Calculated properties

We ran DFT (PBEsol) on ordered In$_{0.5}$Al$_{0.5}$Sb in R3m and found that its volume per atom is 31.9 A^3/atom.

When NbTaP$_2$O$_{10}$ in P4mm is calculated with DFT (PBE), the volume per atom is 12.4 A^3/atom.

We ran MACE-MPA-0 (machine-learned potential) on Mg2ZnO3 in P-3m1 and found that its volume per atom is 9.8 A^3/atom.

We ran PW91 on ordered Si$_{0.375}$Ge$_{0.625}$ in P$\bar{4}$3m and found that its volume per atom is 22.5 A^3/atom.

When cesium lead bromide (CsPbBr$_3$) in Pnma is calculated with DFT-LDA, the volume per atom is 34.3 A^3/atom. In experiments on CsPbBr3 (Pnma), the volume is 39.83 Å³/atom (diffraction).

We ran DFT-LDA on HgPbSSe in P3m1 and found that its volume per atom is 30.6 A^3/atom.

When Ge$_4$Bi$_3$SbTe$_{10}$ in Pm is calculated with DFT (PBE), the volume per atom is 33.7 A^3/atom.

We ran vdW-DF-cx on InAl$_3$Sc$_2$N$_6$ in Cm and found that its volume per atom is 10.3 A^3/atom.